DFT results

Compound; Space group; Case; Method; Remark; Result; observed
trigonal Al2 Gd1 Si2; P-3m1, no. 164; neutral Al-site vacancy, 30-atom cell, from the pure elements; HSE; doubtful: it includes the strain energy of another functional's geometry; ΔEf 1.0 eV; -
trigonal Al1 N6 Nb1 W4; P3m1, no. 156; -; PET-OMat-S (machine-learned potential); -; ΔEf -0.4 eV per atom; -
tetragonal Mo1 Rh1 Zr6; I4/mmm, no. 139; -; PET-OMAD-S (machine-learned potential); -; "elastic stiffness constant C44 41.14 GPa; νH 0.340; longitudinal sound velocity vl (polycrystalline) 4.393 km s⁻¹; vt (polycrystal) 2.161 km s⁻¹; Debye temperature from elastic constants 267.3 K"; -
B3 beryllium selenide; -; -; DD-r²SCANH; -; "calculated max. energy gap near EF 4.089 eV; calculated E_gap (HOMO-LUMO) 4.089 eV"; band gap 4.0 eV
monoclinic Ni1 P3 W2; C2/m, no. 12; -; HSE; -; calculated Eg 0.0 eV; -
delafossite copper(I) gallium oxide; R-3m, no. 166; substitutional Mo on the Ga site, 25% Mo; HSE; -; "a-axis length 3.060 Å; length of lattice vector c 17.10 Å; average distance from the impurity site to the 6 nearest atoms 2.100 Å; relative variation of the volume per atom 4.746 %"; -
TlAsTe2; R3m; (11-20) surface, 10.4 Å film; DFT-LDA; -; calculated Eg 0.9 eV; bulk TlAsTe2 (amorphous): optical gap 0.62 eV (300 K)
triclinic Cu2 S3 Se1 Sn1 Zn1; P1, no. 1; substitutional As on the S site (site 2 of 3), 1 in 12; r²SCAN; -; substitutional energy 1.4 eV; -
orthorhombic caesium tribromide; Pnma, no. 62; -; GGA-PBEsol; -; ΔEf -1.2 eV per atom; formation enthalpy -432.6 kJ/mol (298.15 K, National Bureau of Standards evaluation of measurements)
tetragonal Au1 Bi2 Y1; P4/nmm, no. 129; -; GGA-PBEsol; without LO-TO splitting; top zone-centre optical mode 136 1/cm; -
orthorhombic Ba3 O1 Si1; Imma, no. 74; substitutional H on the O site, 1 in 6; MACE-MPA-0 (machine-learned potential); -; substitutional energy 4.9 eV; -
orthorhombic barium manganese tetrafluoride; Cmc21, no. 36; (010) surface plane, 7.5 Å film; r²SCAN; not the ground state; surface formation energy 0.4 J/m2; -
orthorhombic Al2 Au2 Zn1; Pmmn, no. 59; (010) surface plane, 8.7 Å film; GGA-PBEsol; -; calculated Eg 0.0 eV; -
monoclinic P1 S1 Sb2 Sc4; P2/m, no. 10; neutral Sb-site vacancy (site 1 of 2), 32-atom cell, from the pure elements; GGA-PBEsol; -; ΔEf 2.3 eV; -
trigonal Ba1 S3 Y2; P-3m1, no. 164; substitutional Ta on the Y site, 1 in 8; r²SCAN+SOC; doubtful: it includes the strain energy of another functional's geometry; substitutional energy 4.4 eV; -
tetragonal Ag4 Pd1 Pt1 Y6; I4/mmm, no. 139; -; GGA-PBEsol; -; volume 22 Å3/atom; -